At the B3LYP level, BaMnO$_{3}$ (P6$_{3}$mc, No. 186) shows a spin magnetic moment μ$_{S}$ on the manganese atom of 2.51 μB. As measured, BaMnO3 (hexagonal, P63/mmc) has an ordered moment of 3 μB (for Mn, 1.8 K).
According to HSE06, L21 Ru$_{2}$MnSi has a spin magnetic moment μ$_{S}$ on the manganese atom of 3.69 μB.
At the r²SCAN, corrected for spin-orbit coupling level, Ba3Bi2TeO9 (P-3c1) shows an enthalpy of formation of -2.03 eV/atom.
According to r²SCAN+rVV10, inverse spinel MgFe$_{2}$O$_{4}$ (Imma, No. 74) has a bulk modulus K of 187 GPa. As measured, MgFe2O4 (inverse spinel, Fd-3m) has a bulk modulus of 182 GPa (powder).
According to r²SCAN+D4, ScCu$_{2}$ (I4/mmm, No. 139) has an atomic volume of 14.6 Å³ per atom.
At the RPBE level, TbB$_{4}$ (P4/mbm, No. 127) shows an atomic volume of 10.4 Å³ per atom. In the lab, it shows a volume of 10.25 Å³/atom (diffraction).
According to rVV10, tetragonal WSi$_{2}$ has a bulk modulus K of 210 GPa. Experimentally, it has a bulk modulus of 222 GPa.
At the B3LYP level, cubic perovskite TlMnCl3 (Pm-3m) shows an atomic volume of 27.0 Å³ per atom.
According to r²SCAN+D3, cubic Cu$_{3}$N (remark: without LO-TO splitting) has a top zone-centre optical mode of 687 1/cm. As measured, Cu3N (cubic anti-ReO3, Pm-3m) has a highest zone-centre phonon of 629.1 cm⁻¹ (film, FTIR reflectivity and transmissivity).
According to PBE, calcite-type VBO$_{3}$ (R-3c, No. 167) has an enthalpy of formation of -2.30 eV/atom.
At the r²SCAN+D4 level, Ni3S4 (Fd-3m) shows an a-axis lattice constant of 9.375 Å. In the lab, it shows a = 9.48 Å.
According to PBEsol, hexagonal Laves phase YOs$_{2}$ has an a-axis lattice constant of 5.263 Å and a unit-cell parameter c of 8.777 Å. Measurements on it find a = 5.307, c = 8.786 Å (MgZn2 type (C14)).
At the r²SCANh level, anti-La2O3-type Mg$_{3}$Sb$_{2}$ shows an a-axis lattice constant of 4.565 Å and a unit-cell parameter c of 7.224 Å. In the lab, Mg3Sb2 (P-3m1) shows a = 4.573, c = 7.229 Å (D5_2).
According to r²SCAN0, K$_{2}$SO$_{4}$ (Pnma, No. 62) has an atomic volume of 15.2 Å³ per atom. In the lab, K2SO4 (Pnma) shows a volume of 15.22 Å³/atom (100 K, diffraction).
According to optB88-vdW, B2 RuAl has an enthalpy of formation of -0.65 eV/atom. Measurements on it find a formation enthalpy of -120 kJ/mol, or -0.64 eV/atom.
According to HSEsol, B2 Ce1 Co3 (P6/mmm, no. 191) has an a-axis lattice constant of 5.140 Å and a unit-cell parameter c of 2.870 Å. When it is measured, a = 5.057 Å (298 K).